* cubic silver metaantimonate (AgSbO3) [Fd-3m]: r²SCAN enthalpy of formation -1.15 eV/atom
* hexagonal Zr4SiN3 [P63/mmc]: r²SCAN enthalpy of formation -1.58 eV/atom
* Cu2CdIn2Se5 [Cm]: r²SCAN+rVV10 enthalpy of formation -0.56 eV/atom
* LiTlZn2S4 [I-42m]: r²SCAN+rVV10 enthalpy of formation -0.86 eV/atom
* cubic In2Cr3O12 [P213]: r²SCAN enthalpy of formation -1.78 eV/atom
* orthorhombic bismuth trioxide (Bi2O3) [P21212]: r²SCAN enthalpy of formation -1.25 eV/atom; vs measured: Bi2O3 (P21/c): formation enthalpy -577 kJ/mol (298 K)
* triclinic Na4Fe5O10 [P-1]: r²SCAN+U+rVV10 enthalpy of formation -1.72 eV/atom
* orthorhombic Li3InSiSe5 [Pna21]: r²SCAN+rVV10 enthalpy of formation -1.01 eV/atom
* orthorhombic iridium(IV) sulfide (IrS2) [Pnma]: r²SCAN+rVV10 enthalpy of formation -0.34 eV/atom; vs measured: IrS2 (orthorhombic, Pnma): formation enthalpy -133.1 kJ/mol, or -0.4598 eV/atom (298 K)
* cubic MnCoPdSn [F-43m]: r²SCAN enthalpy of formation -0.30 eV/atom
* Al3RhS6 [Fdd2]: r²SCAN+D4 enthalpy of formation -1.04 eV/atom
* trigonal ordered In0.5Ga0.25Al0.25Te [P3m1]: r²SCAN+rVV10 enthalpy of formation -0.41 eV/atom
* Ti2ZnBi [P4/mmm]: r²SCAN enthalpy of formation -0.03 eV/atom
* triclinic SrCeGd11Cu3O24 [P1]: r²SCAN enthalpy of formation -3.09 eV/atom
* orthorhombic Sr3B2N4 [P212121]: r²SCAN enthalpy of formation -1.29 eV/atom
* CsAg2PaTe4 [C2/m]: r²SCAN enthalpy of formation -0.84 eV/atom
* rhombohedral KSbTe2 [R-3m]: r²SCAN+rVV10 enthalpy of formation -0.61 eV/atom
* tetragonal AgHf2Te2 [I4/mmm]: r²SCAN+D4 enthalpy of formation -0.48 eV/atom
* hexagonal Zr2Mo2C3As [P63/mmc]: PBEsol enthalpy of formation -0.59 eV/atom
* tetragonal BaLaYSnOS [P4/nmm]: r²SCAN+rVV10 enthalpy of formation -2.25 eV/atom
* hexagonal Zr2TaPbC2 [P63/mmc]: r²SCAN enthalpy of formation -0.76 eV/atom
* monoclinic Hf9Ta7N24 [C2]: r²SCAN enthalpy of formation -1.57 eV/atom
* Ti12Ta12CuC12 [Pm], no spin: r²SCAN enthalpy of formation -0.63 eV/atom
* triclinic Ba7AgCu8Si16O48 [P1]: HSE06 enthalpy of formation -2.49 eV/atom
* triclinic TlBiMoO5 [P-1]: r²SCAN enthalpy of formation -1.68 eV/atom
* orthorhombic MgNi5P2 [Immm]: r²SCAN enthalpy of formation -0.50 eV/atom
* tetragonal yttrium oxide chloride [P4/nmm]: r²SCAN+rVV10 enthalpy of formation -3.51 eV/atom; vs measured: formation enthalpy -1005 kJ/mol, or -3.472 eV/atom (powder, 298 K, solution calorimetry in 4 N HCl)
* tetragonal LaAlN2 [P4/nmm]: r²SCAN enthalpy of formation -1.49 eV/atom
* hexagonal Nb12TlInSi4C6 [P-6]: r²SCAN enthalpy of formation -0.53 eV/atom
* orthorhombic rubidium metatitanate (Rb2TiO3) [Cmcm]: r²SCAN enthalpy of formation -2.60 eV/atom
* Bi2Ge3Se6 [Cm]: r²SCAN+D4 enthalpy of formation -0.29 eV/atom
* TaW2Mo2 [P4/mmm], no spin: r²SCAN enthalpy of formation -0.12 eV/atom